Calculated properties

Formula & Symmetry & System & Method & Remark & Result & measured \\
\hline
monoclinic YScAl4N6 (yttrium scandium aluminum nitride) & Pm, no. 6 & - & PET-MAD-S 1.6+D3(BJ) (machine-learned potential) & - & isotropic aggregate VS 5.278 km s⁻¹; Debye characteristic temperature from elastic data 799.8 K & - \\
monoclinic GaAl3As2Sb2 & Pm, no. 6 & - & AM05 & - & atomic volume 26.4 Å³ per atom & - \\
ZrWO4 & Pc & - & SevenNet-0 (machine-learned potential) & - & Debye characteristic temperature from elastic data 345.6 K & - \\
tetragonal RuCoSi2 (ruthenium cobalt silicide) & P4/mmm, no. 123 & - & PET-OMat-S (machine-learned potential) & - & K0 223 GPa & - \\
cubic MoSi (molybdenum silicide) & P2_13, no. 198 & (001) facet, film 4.8 angstroms in thickness & DFT-LDA & - & work function 5.12 eV & - \\
orthorhombic tridymite (SiO2) & C222_1, no. 20 & (110) facet, film 4.4 angstroms in thickness & HSE06@PBE & - & computed band gap Eg 7.24 eV & bulk SiO2 (amorphous, fused silica): band gap 8.9 eV \\
trigonal HfSTe & P3m1, no. 156 & 2D sheet, 3-layer stack & PBE+D3(BJ) & - & density of states within about 0.2 eV of the Fermi energy 0.222 states/eV per atom & - \\
monoclinic AgNaH2F4 & C2/m, no. 12 & (010) facet, film 8.8 angstroms in thickness & HSEsol & - & computed band gap Eg 4.67 eV & - \\
trigonal HgCdSSe & P3m1, no. 156 & - & r²SCAN & - & atomic volume 27.4 Å³ per atom & - \\
In6AlGaP8 & P1 & - & WC & doubtful: it includes the strain energy of another functional's geometry & formation energy referenced to the Cm phases of In3GaP4 and In3AlP4 0.260 meV/atom & - \\
hexagonal close-packed Zn & - & (0001) facet, film 12.3 angstroms in thickness & PBE+D3(BJ) & - & work function 4.02 eV & work function 4.26 eV ((0001) face, photoelectric) \\
tetragonal NaMgAs (sodium magnesium arsenide) & P4/nmm, no. 129 & (101) facet, film 11.2 angstroms in thickness & LAK & - & valence band maximum below the vacuum level 5.04 eV & - \\
cubic Ru2FeSi (ruthenium iron silicide) & Fm-3m, no. 225 & (110) facet, film 6.3 angstroms in thickness & GGA-PBE & - & surface energy 2.18 J/m2 & - \\
rhombohedral MnBi2Te4 (manganese bismuth telluride) & R-3m, no. 166 & - & DFT-LDA & doubtful: the gap is so narrow that the bands may be inverted & mh* (harmonic average over directions) 0.064 m0 & - \\
hexagonal NbSiC2 & P6_3mc, no. 186 & - & GGA-PBEsol & - & density of states within about 0.4 eV of the Fermi energy 0.396 states/eV per atom & - \\
monoclinic Pt3Pd5Ge4Si4 & Cm, no. 8 & - & PET-OMAD-S (machine-learned potential) & - & heat of formation -0.60 eV atom⁻¹ & - \\
trigonal InBPAs & P3m1, no. 156 & (11-20) facet, film 7.4 angstroms in thickness & revPBE & doubtful: it includes the strain energy of another functional's geometry & surface energy 0.07 J/m2 & - \\
tetragonal NbW3 intermetallic & P4/mmm, no. 123 & neutral Nb-site vacancy, supercell size: 32 atoms & r²SCAN & - & density of states within about 0.4 eV of the Fermi energy 0.533 states/eV per atom & - \\
trigonal AlGaNP & P3m1, no. 156 & substitutional Pb on the Ga site (next to 4 N), 25% Pb doping & MS2 & doubtful: the moment doesn't fit the electron count, so bands are partly filled on this k-mesh & computed energy of the lowest unoccupied state relative to the highest occupied state 0.000 eV & - \\
ferroelectric NaNO2 & - & (010) facet, film 13.6 angstroms in thickness & GGA-PBE & - & computed minimum direct energy gap 1.960 eV & bulk NaNO2 (Imm2): optical gap 3.14 eV (293.15 K, optical absorption edge) \\
wurtzite GaP & P63mc & (11-20) surface, 5.7 Å film & PET-OMat-S+D3(BJ) (machine-learned potential) & - & surface energy 0.97 J/m2 & GaP (F-43m): surface energy 1.5 J/m² (single crystal, (110) face, indentation bend fracture) \\
InAlN2 & Pmc21 & (010) surface, 17.3 Å film & r²SCAN & - & conduction band minimum below the vacuum level 3.93 eV & - \\
monoclinic WTi5C6 (tungsten titanium carbide) & C2/m, no. 12 & (100) facet, film 12.8 angstroms in thickness & DFT-LDA & - & surface energy 2.07 J/m2 & - \\
orthorhombic PdNiGe2 (palladium nickel germanide) & Pmc2_1, no. 26 & (010) facet, film 12.0 angstroms in thickness & GGA-PBEsol & - & surface energy 1.70 J/m2 & - \\
rhombohedral Ba2OS & R-3m, no. 166 & - & PET-OMat-S+D3(BJ) (machine-learned potential) & - & atomic volume 26.5 Å³ per atom & - \\
Ta3MoO6 & R3 & - & r²SCAN+rVV10 & doubtful: it includes the strain energy of another functional's geometry & heat of formation -2.24 eV atom⁻¹ & - \\
fluorite-type SrCl2 & Fm-3m, no. 225 & (110) facet, film 12.2 angstroms in thickness & r²SCAN & - & computed band gap Eg 5.29 eV & bulk SrCl2 (Fm-3m): band gap 7.5 eV \\
tetragonal Al2PSb & P-4m2, no. 115 & neutral Sb-site vacancy, supercell size: 32 atoms & GGA-PBE & - & average outward displacement of the defect's nearest neighbors -0.431 Å; largest host-atom relaxation distance 0.648 Å & - \\
MgCd2SeTe2 & P3m1 & - & DFT-LDA & - & computed band gap Eg 0.58 eV & - \\
monoclinic Mg2Li4SiGeO8 & Pm, no. 6 & - & HSE & - & computed band gap Eg 6.13 eV & - \\
orthorhombic Al8AsPSb6 & Amm2, no. 38 & - & DFT-LDA & - & computed band gap Eg 0.67 eV & - \\
tetragonal CoAgAl2 intermetallic & P4/mmm, no. 123 & -2.4% biaxial strain in the (001) plane, indexed on the ordered cell & GGA-PBE & - & density of states within about 0.4 eV of the Fermi energy 0.389 states/eV per atom; spin polarization near EF 12.73 %; largest local spin magnetic moment μ_spin 0.411 μB & - \\